Computed values

With PET-OMAD-S (machine-learned potential), we obtain for copper(I) sulfide (space group P4_32_12) a formation energy of -0.16 eV per atom. When Cu2S (chalcocite, P21/c) is measured, the formation enthalpy is -79.5 kJ/mol (298.15 K).
With PET-OMat-S (machine-learned potential), we obtain for GdCo3Ni2 (space group P6/mmm) a formation energy of -0.16 eV per atom.
With PET-OMat-S+D3(BJ) (machine-learned potential), we obtain for Zr3Ge3N8 (space group C2) a formation energy of -0.80 eV per atom.
Calculations on InGa2Al2As5 (space group R3m) with MACE-MPA-0 (machine-learned potential) yield a formation energy of -0.36 eV per atom.
Calculations on a two-dimensional crystal of TaWS3Se (space group C2/m) (1-layer) with PBE+D3(BJ) yield a formation energy of -0.83 eV per atom.
Calculations on FeVSi2 (space group P2_1) with DFT-LDA (remark: doubtful: it includes the strain energy of another functional's geometry) yield a formation energy of -0.54 eV per atom.
With GGA-PBEsol, we obtain for wurtzite ZnTe (space group P63mc) a formation energy of -0.40 eV per atom. Measurements on ZnTe (F-43m) find a formation enthalpy of -119.3 kJ/mol (298 K).
With GGA-PBE, we obtain for NiPt (space group R-3m) a formation energy of -0.06 eV per atom. Experimentally, NiPt (P4/mmm) has a formation enthalpy of -19 kJ/mol (298 K, calorimetry).
With PET-OMAD-S (machine-learned potential), we obtain for Li3NbTe4 (space group P-43m) a formation energy of -0.60 eV per atom.
With rev-vdW-DF2, we obtain for Na2PdI2Br4 (space group I4/mmm) a formation energy of -0.97 eV per atom.
Calculations on ordered PbSe0.5Te0.5 (space group R-3m) with GGA-PBE (remark: doubtful: it includes the strain energy of another functional's geometry) yield a formation energy of -0.46 eV per atom.
With TPSS, we obtain for CuPt-ordered Ga2PAs (space group R3m) (remark: doubtful: it includes the strain energy of another functional's geometry) a formation energy of -0.37 eV per atom.
With LAK, we obtain for silver thiophosphate (space group Pmn2_1) (remark: doubtful: it includes the strain energy of another functional's geometry) a formation energy of -0.36 eV per atom.
Calculations on C54 TiSi2 (space group Fddd) with DFT-LDA (remark: doubtful: it includes the strain energy of another functional's geometry) yield a formation energy of -0.65 eV per atom. When it is measured, the formation enthalpy is -42.9 kcal/mol (298 K).
With SevenNet-0+D3(BJ) (machine-learned potential), we obtain for Sc2AsPO8 (space group I-4m2) a formation energy of -2.67 eV per atom.
With SevenNet-0 (machine-learned potential), we obtain for KMnP (space group P4/nmm) (remark: not the ground state) a formation energy of -0.47 eV per atom.
Calculations on a two-dimensional crystal of SnCuO2 (space group P4mm) (1-layer) with vdW-DF-cx yield a formation energy of -0.78 eV per atom.
With PET-MAD-S 1.6 (machine-learned potential), we obtain for cesium silver antimony iodide (space group P4/mmm) a formation energy of -1.08 eV per atom.
Calculations on zinc germanium nitride (space group R3m) with MACE-MPA-0+D3(BJ) (machine-learned potential) yield a formation energy of -0.16 eV per atom.
With GGA-PBE, we obtain for HfGe2Si3N8 (space group Cm) (remark: doubtful) a formation energy of -0.49 eV per atom.
Calculations on ordered Zr0.5Ti0.5N (space group P4/mmm) with GGA-PBEsol (remark: doubtful: it includes the strain energy of another functional's geometry) yield a formation energy of -1.87 eV per atom.
With SevenNet-l3i5 (machine-learned potential), we obtain for La2ScS3 (space group Immm) a formation energy of -2.03 eV per atom.
Calculations on KNi2In9 (space group P6/mmm) with GGA-PBEsol yield a formation energy of -0.15 eV per atom.
With PET-OMat-S (machine-learned potential), we obtain for LuZr (space group Cm) a formation energy of 0.04 eV per atom.